1. Al1 O4 Ta1 (I4$_1$/a, No. 88): HSE06 calculated direct band gap 5.33 eV, calculated fundamental gap including spin–orbit effects 5.27 eV
2. Fe1 Mn1 Si1 V1 (F-43m, No. 216): HSE06 calculated direct band gap 1.11 eV
3. (201) P1 Rh1 S1 surface (P2$_1$3, No. 198): r2SCAN+rVV10 (remark: may be polar) E$_{surf}$ 2.03 J m⁻²
4. Ag1 Rb2 Se4 V1 (Fddd, No. 70): the Bethe-Salpeter equation (on r2SCAN's bands) E$_b$^BSE (lowest singlet exciton) 0.818 eV, first bright exciton energy above S$_1$ 218 meV, splitting between the lowest singlet and the first non-dark singlet 206 meV, singlet–triplet exchange splitting of the lowest exciton 128.8 meV
5. As1 Re1 Si2 Ta4 (I4/mcm, No. 140): PBEsol bulk modulus B 238 GPa
6. S2 Sn1 (R-3m, No. 166), carriers: electrons, per-atom: 0.05: r²SCAN superconducting critical temperature T$_c$ with 0.05 added electrons per atom in r2SCAN 0.1 K, anisotropic T$_c$ at a doping of 0.05 electrons per atom (r2SCAN) 0.1 K, r2SCAN electron-phonon coupling constant λ at a doping of 0.05 electrons per atom 0.31, r2SCAN logarithmically averaged phonon energy ħω_log with 0.05 added electrons per atom 23.8 meV
7. LaCrO4 (I41/amd): r2SCAN+U magnetization M 0.00 μB per atom
8. (001) Al3 Fe4 surface (I4/mmm, No. 139): r²SCAN E$_{surf}$ 1.33 J m⁻²
9. TlSe-type TlInS$_2$ (I4/mcm, No. 140): r2SCAN+rVV10 mean atomic volume 25.3 Å3/atom; vs measured: TlInS2 (P63/mmc): volume 23.43 Å³/atom (diffraction)
10. Be1 Se2 Zn1 (P-4m2, No. 115): HSE06 calculated direct band gap 3.51 eV
11. Au2 Ba1 Bi4 Cu1 La1 Th1 (Cc, No. 9): r2SCAN+rVV10 shear modulus G 37 GPa, tensile modulus 94 GPa
12. (010) Ho1 Pd1 Sc1 surface (Pnma, No. 62): r²SCAN electron work function 3.39 eV
13. (201) N1 V3 surface (C222$_1$, No. 20): r²SCAN E$_{surf}$ 2.70 J m⁻²
14. Mo1 O6 W1 (R-3, No. 148): r2SCAN+U electronic dielectric constant 8.88, min. optical phonon freq. -340 1/cm, maximum zone-center phonon frequency with LO-TO splitting 1033 1/cm, maximum principal refractive index n$_{max}$ 3.03, maximum principal value of the tungsten Born effective charge tensor 13.40 e
15. Br1 Cl7 O4 Pd8 (Pmm2, No. 25): Meep, on r2SCAN with the gap of HSE06 wire-grid polarizer extinction ratio at 193 nm 60.2 dB, wire-grid transmission for the passed polarisation at 193 nm 28 %
16. Hf3 O8 Zr1 (I-42m, No. 121): r²SCAN fraction of the positive contribution to thermal expansion canceled by modes with negative Grüneisen parameters at 300 K (r2SCAN) 0.00 %
17. Ge4 Se3 (P-31m, No. 162): HSE06 formation energy -0.18 eV atom⁻¹
18. Bi1 Ni1 Rh3 Te3 Y4 (R3m, No. 160): HSE06 calculated band gap 0.81 eV
19. orthorhombic Y$_7$O$_6$F$_9$: HSE06 calculated band gap 5.73 eV
20. Al1 Ge1 O3 (P-3, No. 147): G0W0@r2SCAN N$_v$*K* (holes, G_0W_0) 1.7, minimum directional hole effective mass (G₀W₀) 0.54 m₀, maximum directional hole effective mass (G₀W₀) 4.54 m₀, assured p-type complexity factor calculated with G0W0 1.7, assured hole DOS mass m$_{dh}$ from single-shot GW 1.91 m₀
21. Be3 Ni1 (Pm-3m, No. 221), element: Ni: r2SCAN, harmonic RMS displacement of Ni along one axis at 298 K (r2SCAN) 0.078 Å
22. Ca1 Zn1 (Pm-3m, No. 221): PBEsol shear modulus G 24 GPa, tensile modulus 59 GPa
23. Ca1 O3 V1 (P-1, No. 2): r2SCAN+U (remark: the magnetic order is undecided) maximum local moment m$_{max}$ 0.78 μB, magnetic polarization J 0.20 T, FM stabilisation energy against the most favourable competing order 0.0 meV per magnetic atom
24. LiTl2GaF6 (Fm-3m), (100) surface: r²SCAN E$_{surf}$ 0.34 J m⁻²